Simulation summary

- KGdPdO3 (C2/m): HSE06 volume per atom 15.2 Å3/atom [observed: volume 15.04 Å³/atom (294 K, diffraction)]
- In31SiN32 (Pm-3m): r2SCANh volume per atom 12.4 Å3/atom
- Zr3H (P6322), no spin: r2SCAN volume per atom 17.9 Å3/atom
- K2Th2Se5 (Cmcm): r2SCAN+rVV10 volume per atom 32.4 Å3/atom
- Mg3NiGa3 (P-62m): r2SCAN volume per atom 18.0 Å3/atom
- Ca8BiTa11O38 (P2): r2SCANh volume per atom 13.7 Å3/atom
- La6Ga11TaO28 (C2): r2SCAN volume per atom 13.1 Å3/atom
- YRuSi (Pnma): r2SCAN volume per atom 17.9 Å3/atom